Computed values

BaMg3La2 in P4/mmm, uniaxially strained by -1.5% along [110]
functional: r²SCAN
average volume per atom: 34.4 A^3/atom

W3Mn in Cmmm
functional: AM05
DOS within ~0.2 eV of E_F: 0.668 states/eV per atom
average Fermi velocity: 4.627 10⁵ m/s
DOS spin polarization near E_F: 30.83 %
maximum site-projected spin moment: 1.631 μ_B

β-divanadium hydride in C2/m
functional: rev-vdW-DF2
DOS within ~0.2 eV of E_F: 0.738 states/eV per atom
average Fermi velocity: 3.388 10⁵ m/s

MoRh6Ga in P4/mmm
functional: r²SCAN
unit cell dimension a: 5.404 angstrom
cell length c: 3.805 angstrom
mass per unit volume: 11.71 g/cm3
average nearest-neighbor distance: 2.682 angstrom
mean interatomic distance between rhodium and its 12 nearest neighbouring atoms: 2.698 angstrom

Ga3In2N4Sb in Imm2
functional: PET-MAD-S 1.6 (machine-learned potential)
ΔH_f: -0.23 eV per atom

MgIn8 in I4/mmm
functional: r²SCAN
B_0: 43 GPa

TiCoNiAl in Pmmm
functional: PET-OMat-S (machine-learned potential)
B_0: 155 GPa

CuPtF6 in R-3
functional: PBEsol
average volume per atom: 12.3 A^3/atom
measured: CuPtF6 (P-1): volume = 12.28 Å³/atom (diffraction)

C40 chromium disilicide, (0001) biaxial strain, ε = -1%
functional: PBEsol
total energy per atom referenced to zero strain: 3.456 meV/atom
mean in-plane normal stress in the tension-positive convention: -4.776 GPa

CdI2-type silicon disulfide, (0001) biaxial strain, ε = -1.5%
functional: rVV10
remark: without LO-TO splitting
ω_max(Γ): 559 cm-1
measured: unstrained SiS2 (bulk chain structure of edge-sharing tetrahedra, Ibam): highest zone-centre phonon = 630 cm⁻¹ (Raman)

Mg4AsPN6 in Cm
functional: PET-OMat-S+D3(BJ) (machine-learned potential)
G_Hill: 76.32 GPa
E_VRH: 194.5 GPa
maximum phonon frequency at Γ (simulation cell): 956.5 cm-1
ν_VRH: 0.274
isotropic aggregate V_P: 8.386 km/s
shear sound speed (polycrystalline): 4.676 km/s

silver indium diselenide (AgInSe2) in Pmn21
functional: LAK
DOS within ~0.4 eV of E_F: 0.054 states/eV per atom